Sr2Rh2Co in Immm, orthorhombic by PET-OMat-S (machine-learned potential) -> bulk elastic modulus 61 GPa
Pt3Ag5 in Cmmm, orthorhombic by SevenNet-l3i5 (machine-learned potential) -> bulk elastic modulus 133 GPa
Cr8N in P42/mnm, tetragonal by r²SCAN -> bulk elastic modulus 280 GPa
LuRu in Pm-3m, cubic, using the ScRu cell parameters by PBEsol -> bulk elastic modulus 223 GPa
L12 Cu3Au by r²SCAN -> bulk elastic modulus 161 GPa [experiment: bulk modulus = 152 GPa]
LiGeBiTe3 in P3m1, trigonal by HSE06 -> bulk elastic modulus 33 GPa
MgBi2O6 in P-31m by r²SCAN -> bulk elastic modulus 110 GPa
SrNiCuZn in R3m, rhombohedral by MACE-MPA-0 (machine-learned potential) -> bulk elastic modulus 47 GPa
MgPtAu6 in I4/mmm, tetragonal by r²SCAN -> bulk elastic modulus 150 GPa
Ca3Ag2Al in P4/mmm, tetragonal by PBEsol -> bulk elastic modulus 42 GPa
HfPt2Ni in I4/mmm, tetragonal by GAM -> bulk elastic modulus 185 GPa
Sc2CoCrO6 in R-3 by SevenNet-l3i5 (machine-learned potential) -> bulk elastic modulus 121 GPa
Sn2PtS6 in P-3m1, trigonal by r2SCAN+D3(BJ) -> bulk elastic modulus 41 GPa
SrMg2Ag4 in I4/mmm, tetragonal by PET-OMat-S (machine-learned potential) -> bulk elastic modulus 53 GPa
Sr2AuIn in Amm2, orthorhombic by HSE06 -> bulk elastic modulus 30 GPa
Ga2In2As3Sb in P3m1, trigonal by HISS -> bulk elastic modulus 65 GPa
Cs2LuScS4 in R-3m, rhombohedral by SevenNet-0 (machine-learned potential) -> bulk elastic modulus 43 GPa
AgCu7 in R-3m, rhombohedral by EAM (force field) -> bulk elastic modulus 120 GPa
LuNb2Al4 in I4/mmm by PBEsol -> bulk elastic modulus 121 GPa
MgPb4S5 in R-3m, rhombohedral by PET-MAD-S 1.6 (machine-learned potential) -> bulk elastic modulus 59 GPa
Cd3Zn2Se5 in I-4m2 by Stillinger-Weber (force field) -> bulk elastic modulus 58 GPa
TlScF6 in R-3, rhombohedral by SevenNet-0 (machine-learned potential) (remark: doubtful: it relaxed to a cell whose proportions differ from the given one's by over 8%) -> bulk elastic modulus 29 GPa
CdHgZn2S4 in P1, triclinic by Stillinger-Weber (force field) -> bulk elastic modulus 76 GPa
Mn2IrNi3Ga2 in P-4m2, tetragonal by PET-OMat-S (machine-learned potential) -> bulk elastic modulus 162 GPa